Ni7UO2(BO4)2(BO3)2 (Pnnm): calculated and measured properties

### Volume
| source | value | notes |
|---|---|---|
| r2SCAN+U | 9.54 Å³/atom | calculated |
| expt. | 9.52 Å³/atom | diffraction |